Computed values

With DFT (r2SCAN), we obtain for Tl3SI [P4mm] a volume of 37.2 Å³/atom.
With hybrid DFT (HSE06), we obtain for AlSiTe3 [P-31m] a calculated least direct gap of 1.86 eV.
With DFT (r2SCAN), we obtain for LiMgCuBe3 [R-3m] an energy of formation of 0.01 eV/atom.
Calculations on SnAsBr [P-3m1] with optB88-vdW yield an energy of formation of -0.28 eV/atom.
Calculations on CaMgCd [Imma] (wavelength: 300, thickness: 10) with PBEsol, for the best-conducting or the mean polarisation yield an energy of the lowest plasmon for the best-conducting or the mean polarisation of 10.22 eV.
With PET-OMAD, quasi-harmonic to first order (on a structure that the potential relaxed and DFT didn't), we obtain for HfTi4Ta [P6/mmm] a mean linear thermal expansion at 300 K by a learned potential of 6.6 10⁻⁶/K, a mean linear thermal expansion from 300 to 1000 K by a learned potential of 6.8 10⁻⁶/K, a mean Grüneisen parameter at 300 K by a learned potential of 1.01, a thermal expansion along a at 300 K by a learned potential of 7.1 10⁻⁶/K, a thermal expansion along b at 300 K by a learned potential of 7.1 10⁻⁶/K and a thermal expansion along c at 300 K by a learned potential of 5.4 10⁻⁶/K.
With DFT (r2SCAN), we obtain for Cs4Cd3 [P63/m] a volume of 72.1 Å³/atom.
With r2SCAN+rVV10, we obtain for InTeI [P2_1/c] a static permittivity of 10.4.
Calculations on CaTi2N3 [P-3m1] with DFT (r2SCAN) yield a density of 4.57 g/cm³, an energy above competing phases of 21 meV/atom, a cohesive energy of 6.02 eV/atom and a states at Fermi level of 0.20 per eV per atom.
Calculations on NiSeO4 [Cmcm] with hybrid DFT (HSE06) yield a calculated band gap of 4.37 eV.
With r2SCAN+rVV10, we obtain for Rb2Cr3Se4 [Cm] an energy of formation of -0.94 eV/atom.
Calculations on LaZnPO [P4/nmm] with DFT (r2SCAN) yield a density of 5.75 g/cm³, an energy above competing phases of -111 meV/atom and a cohesive energy of 5.00 eV/atom.
Calculations on Li2CdI4 [I-42m] with hybrid DFT (HSE06) yield a calculated band gap of 3.95 eV.
Calculations on Ca2N [R-3m] (wavelength: 1550, thickness: 10) with DFT (PBEsol) yield a redness a* of 1, a yellowness b* of -5, a chroma C* of 5, a share of sunlight that a flat surface absorbs of 68 %, a transmittance of daylight through a film 10 nm thick of 58 % and a width of the hyperbolic range of photon energy of 0.85 eV.
With DFT (r2SCAN), we obtain for Li4TiGeO6 [Cm] a volume of 10.8 Å³/atom.
With DFT (r2SCAN), we obtain for In4SiO4 [I4_1/a] a volume of 18.7 Å³/atom.
With r2SCAN+rVV10, we obtain for TiNiCu [I4mm] a volume of 12.5 Å³/atom.
Calculations on WFeP [Pnma] with DFT (r2SCAN) yield a spin polarisation of the current, negative for the minority spin of 0.0 %, a lowest plasma frequency of any direction of 1.64 eV, a highest plasma frequency of any direction of 2.13 eV, a resistivity times mean free path of 26.3 10⁻¹⁶ Ω m², a resistivity times mean free path, along the best axis of 18.8 10⁻¹⁶ Ω m² and a resistivity times mean free path, along the worst axis of 36.1 10⁻¹⁶ Ω m².
Calculations on WSBr4 [I4] (gap: HSE06, wavelength: 589, thickness: 500) with an independent-particle absorption spectrum (r2SCAN+D4, shifted to HSE06's gap) yield a calculated height of the onset of absorption above the band gap of 0.10 eV, a spread of the onset of absorption between polarisations of 0.03 eV, an absorption coefficient at 589 nm of 0.00 per μm, a limiting solar efficiency of a film 500 nm thick of 15.1 %, a refractive index at 589 nm of 2.66 and a birefringence at 589 nm of 0.278.
Calculations on CaAl2Se4 [R-3m] with HSE06+D3 yield an energy of formation of -1.27 eV/atom.
With r2SCAN+rVV10, we obtain for Na3Cu3As2 [R-3m] a calculated Kane energy of the transition across the least direct gap of 3.75 eV.
With DFT (PBEsol), we obtain for BaIr2In9 [P6/mmm] an energy of formation of -0.29 eV/atom.
With DFT (r2SCAN), we obtain for Ca2BiVO6 [Cmc2_1] a static permittivity of 12.3. Measurements on it find a static permittivity of 11.9 (by microwave resonance, on a polycrystal).
With hybrid DFT (HSE06), we obtain for LiSbSe2 [C2/c] a volume of 24.1 Å³/atom.
Calculations on CsZn2Cl5 [P31m] with r2SCAN+rVV10 yield a lowest optical vibration at Γ of 46 cm⁻¹ and a highest vibration at Γ, with the longitudinal shift of 369 cm⁻¹.
Calculations on SrAg2ZrF8 [I4/mmm] with DFT (r2SCAN) yield a density of 5.25 g/cm³, an energy above competing phases of 46 meV/atom and a cohesive energy of 4.81 eV/atom.
With r2SCAN+rVV10, we obtain for CaSiP2 [Fdd2] a density of 2.50 g/cm³ and a cohesive energy of 4.34 eV/atom.
With DFT (r2SCAN), we obtain for BaMg3TiN4 [I4_1/a] a calculated Kane energy of the transition across the least direct gap of 0.06 eV.
Calculations on NaPF6 [R-3] with r2SCAN+rVV10 yield a calculated least direct gap of 8.60 eV.
With DFT (r2SCAN), we obtain for Ba3SrO4 [P63/mmc] a volume of 23.7 Å³/atom.
With phonons alone in PBEsol, at 300 K, we obtain for Ni3HgInS2 [R-3m] a mean free path of electrons at 300 K of 9.4 nm.
Calculations on cubic ZrP (compare: structure) with BEEF-vdW yield a formation energy in BEEF-vdW of -1.346 eV per atom, a spread of the formation energy over BEEF-vdW's ensemble of 0.180 eV per atom, a spread of the energy above the lower structure in its try's report of 13 meV per atom and a share of the ensemble in which it lies below the lower structure in its try's report of 0.0 %.